BaGaGe5 (C2)
functional: PBEsol
formation energy: -0.19 eV/atom

bismuth orthoborate (BiBO$_3$) (No. 33)
functional: r2SCAN+rVV10
volume: 11.8 Å³/atom
experiment: BiBO3 (P21/c): volume = 13.07 Å³/atom (diffraction)